Calculations on Sb substituting for S in chalcopyrite LiInS2 (space group I-42d) (25% Sb) with GGA-PBE yield a calculated largest spacing between adjacent energy levels near the Fermi level of 0.773 eV and a calculated HOMO-LUMO gap of 0.092 eV. When undoped LiInS2 (Pna21) is measured, the band gap is 3.59 eV (298 K).
Calculations on W3MoSe8 (space group Pmm2) with HSE06@PBE yield a calculated largest spacing between adjacent energy levels near the Fermi level of 1.267 eV and a calculated HOMO-LUMO gap of 1.267 eV.
With r²SCAN, we obtain for a Se dopant on a P site (next to 1 Al and 3 Ga) in AlInGa4P4As2 (space group Cm, No. 8) (sublattice concentration 1/12) a calculated largest spacing between adjacent energy levels near the Fermi level of 1.595 eV and a calculated HOMO-LUMO gap of 0.000 eV.
Calculations on a vanadium dopant on a Ti site in STO (space group R3m, No. 160) (25% V substitution) with B3LYP (remark: doubtful: the k-mesh, or the interpolation on it, may be too coarse) yield a calculated largest spacing between adjacent energy levels near the Fermi level of 2.180 eV, a net spin magnetic moment per cell of 0.500 μB and a highest spin magnetic moment among all atomic sites of 0.426 μB. As measured, undoped SrTiO3 (perovskite, Pm-3m) has a band gap of 3.25 eV (ellipsometry).
Calculations on a neutral Si-on-Mg antisite (6-fold site) in Mg4SnSiO8 (space group P2/m) (28-atom cell) with RPBE yield a calculated largest spacing between adjacent energy levels near the Fermi level of 2.196 eV and a calculated HOMO-LUMO gap of 1.269 eV.
With AM05, we obtain for a neutral native Zn interstitial in MgZnSe2 (space group R3m, No. 160) (28 atoms/cell) a calculated largest spacing between adjacent energy levels near the Fermi level of 1.006 eV and a calculated HOMO-LUMO gap of 0.901 eV.
With GGA-PBE, we obtain for neutral interstitial Li in zinc(II) oxide (36 atoms/cell) a calculated largest spacing between adjacent energy levels near the Fermi level of 0.698 eV and a calculated HOMO-LUMO gap of 0.000 eV. Experiment gives undoped ZnO (P63mc) a band gap of 3.4 eV (298 K).
With PBEsol0, we obtain for silver chromium disulfide (space group R3m, No. 160) (at a (0001) biaxial strain of -2%) a calculated largest spacing between adjacent energy levels near the Fermi level of 2.368 eV, a calculated HOMO-LUMO gap of 2.368 eV and a highest spin magnetic moment among all atomic sites of 2.745 μB. Experimentally, AgCrS2 (R3m) has an ordered moment of 2.66 μB (for Cr, at 1.5 K, by neutron diffraction, on a powder).
Calculations on Mg2CdZn3O6 (space group Cm, No. 8) with r²SCAN yield a calculated largest spacing between adjacent energy levels near the Fermi level of 1.264 eV and a calculated HOMO-LUMO gap of 1.264 eV.
Calculations on In2Ga3AlP6 (space group P1, No. 1) with GGA-PBEsol yield a calculated largest spacing between adjacent energy levels near the Fermi level of 0.990 eV and a calculated HOMO-LUMO gap of 0.990 eV.
With r²SCAN, we obtain for a neutral O vacancy (site 3 of 4) in SiGe3O8 (space group C2, No. 5) (24 atoms/cell) a calculated largest spacing between adjacent energy levels near the Fermi level of 4.541 eV and a calculated HOMO-LUMO gap of 4.541 eV.
With RPBE, we obtain for a neutral P vacancy in aluminium phosphide (space group Pa-3, No. 205) (32 atoms/cell) a calculated largest spacing between adjacent energy levels near the Fermi level of 0.769 eV and a calculated HOMO-LUMO gap of 0.000 eV. In the lab, undoped AlP (F-43m) shows a band gap of 2.45 eV (300 K).
Calculations on magnesium telluride (space group Cmc2_1, No. 36) (at a (10-10) biaxial strain of +1.5%) with GGA-PBE yield a calculated largest spacing between adjacent energy levels near the Fermi level of 2.207 eV and a calculated HOMO-LUMO gap of 2.207 eV. When unstrained MgTe (zincblende, F-43m) is measured, the band gap is 3.4 eV (direct, low temperature).
With HSE06@PBE, we obtain for Ga substituting for In in corundum-type In2O3 (space group R-3c) (12.5% Ga) a calculated largest spacing between adjacent energy levels near the Fermi level of 2.463 eV and a calculated HOMO-LUMO gap of 2.463 eV. In the lab, undoped In2O3 (corundum type, R-3c) shows a band gap of 3.0 eV (approximate).
Calculations on a Si dopant on a Ga site in InGa2N3 (space group I-4m2, No. 119) ((001) biaxial strain ε_∥ = +2% (ordered-cell indexing), 1 of 10 sublattice sites) with r²SCAN yield a calculated largest spacing between adjacent energy levels near the Fermi level of 1.068 eV and a calculated HOMO-LUMO gap of 0.000 eV.
Calculations on a Sn dopant on a Ga site in InGaAl2N4 (space group Pm, No. 6) (sublattice concentration 1/4) with SCAN yield a calculated largest spacing between adjacent energy levels near the Fermi level of 1.850 eV and a calculated HOMO-LUMO gap of 0.000 eV.
Calculations on a N dopant on an O site (next to 3 Ga) in GaAlO3 (space group Cm, No. 8) (5.56% N substitution) with HSE06@PBE (remark: doubtful) yield a calculated largest spacing between adjacent energy levels near the Fermi level of 3.158 eV. Experiment gives GaAlO3 (alloy, R-3c) a band gap of 6.45 eV (film, XPS energy-loss onset).
Calculations on a neutral Si vacancy (site 3 of 3) in HfSi3O8 (space group P2, No. 3) (24 atoms/cell) with WC yield a calculated largest spacing between adjacent energy levels near the Fermi level of 4.366 eV and a calculated HOMO-LUMO gap of 0.000 eV.
Calculations on Sb substituting for Si (site 2 of 2) in SnSi3O8 (space group Cmmm) (1 in 6) with PBE+D3(BJ) yield a calculated largest spacing between adjacent energy levels near the Fermi level of 1.432 eV and a calculated HOMO-LUMO gap of 0.000 eV.
With r²SCAN, we obtain for rutile GeO2 (space group P42/mnm) a calculated largest spacing between adjacent energy levels near the Fermi level of 2.269 eV and a calculated HOMO-LUMO gap of 2.269 eV. Measurements on GeO2 (P42/mnm) find a band gap of 4.68 eV (rutile, 10 K, optical absorption).
With GGA-PBE, we obtain for neutral interstitial H in NaLiNb2O6 (space group R3, No. 146) (40 atoms/cell) a calculated largest spacing between adjacent energy levels near the Fermi level of 3.225 eV and a calculated HOMO-LUMO gap of 0.485 eV.
Calculations on a Nb dopant on a Ti site (6-fold site) in bismuth sodium titanate (space group R3, No. 146) (25% Nb substitution) with GGA-PBEsol yield a calculated largest spacing between adjacent energy levels near the Fermi level of 2.474 eV and a calculated HOMO-LUMO gap of 0.000 eV. Measurements on undoped Na0.5Bi0.5TiO3 (alloy, R3c) find an optical gap of 3.03 eV (ceramic, direct-gap Tauc extrapolation, UV-visible Tauc plot).
Calculations on a neutral O vacancy (next to 1 Si and 2 Sn) in SnSiO4 (space group Cmmm, No. 65) (biaxial ε_∥ = +2% on (001) ≡ {001}_tet, 24 atoms/cell) with r²SCAN yield a calculated largest spacing between adjacent energy levels near the Fermi level of 2.713 eV and a calculated HOMO-LUMO gap of 2.713 eV.
With HSE06@PBE, we obtain for a neutral native O interstitial in bismuth oxyselenide (space group I4/mmm, No. 139) (25 atoms/cell) a calculated largest spacing between adjacent energy levels near the Fermi level of 1.079 eV and a calculated HOMO-LUMO gap of 1.079 eV.
With GGA-PBEsol, we obtain for an As dopant on a Se site in chalcopyrite copper gallium selenide (25% As-doped, under +1.2% (001) epitaxial strain) a calculated largest spacing between adjacent energy levels near the Fermi level of 0.227 eV and a calculated HOMO-LUMO gap of 0.000 eV. In experiments on undoped CuGaSe2 (chalcopyrite, I-42d), the band gap is 1.7 eV.
Calculations on neutral P on the As site in InGaPAs (space group Pmm2, No. 25) (32 atoms/cell) with GGA-PBEsol yield a calculated largest spacing between adjacent energy levels near the Fermi level of 0.297 eV and a calculated HOMO-LUMO gap of 0.297 eV.
With r²SCAN+rVV10, we obtain for a Mg dopant on a Cu site (site 1 of 2) in enargite Cu3AsS4 (sublattice concentration 1/12) a calculated largest spacing between adjacent energy levels near the Fermi level of 1.115 eV and a calculated HOMO-LUMO gap of 0.000 eV. When undoped Cu3AsS4 (Pmn21) is measured, the band gap is 1.24 eV.
Calculations on neutral interstitial H in zinc-blende silicon carbide (54 atoms/cell) with LDA yield a calculated largest spacing between adjacent energy levels near the Fermi level of 1.272 eV and a calculated HOMO-LUMO gap of 0.000 eV. Measurements on undoped SiC (3C, F-43m) find a band gap of 2.2 eV (bulk).
With GGA-PBE, we obtain for a neutral Ta-on-Nb antisite (site 2 of 2) in TaNb2BiO10 (space group Amm2) (28-atom cell) a calculated largest spacing between adjacent energy levels near the Fermi level of 1.195 eV and a calculated HOMO-LUMO gap of 1.195 eV.
With HSE06@PBE, we obtain for sulphur (space group P3_121, No. 152) (at a (0001) biaxial strain of +1.5%) a calculated largest spacing between adjacent energy levels near the Fermi level of 2.909 eV and a calculated HOMO-LUMO gap of 2.909 eV. Experimentally, unstrained S (Fddd) has a band gap of 2.6 eV (300 K).
With r²SCAN, we obtain for a Sr dopant on a Ba site in Ba2ZrSnO6 (space group P4/mmm, No. 123) (sublattice concentration 1/6) a calculated largest spacing between adjacent energy levels near the Fermi level of 3.074 eV and a calculated HOMO-LUMO gap of 3.074 eV. Measurements on undoped BaZr0.5Sn0.5O3 (alloy, Pm-3m) find a band gap of 4.2 eV (UV-vis diffuse reflectance at room temperature).
With HSE06@PBE, we obtain for hafnia (space group P4_2/nmc, No. 137) (at a (001) biaxial strain of -3%) a calculated largest spacing between adjacent energy levels near the Fermi level of 6.323 eV and a calculated HOMO-LUMO gap of 6.323 eV. Measurements on unstrained HfO2 (phase not stated) find a band gap of 5.8 eV (approximate).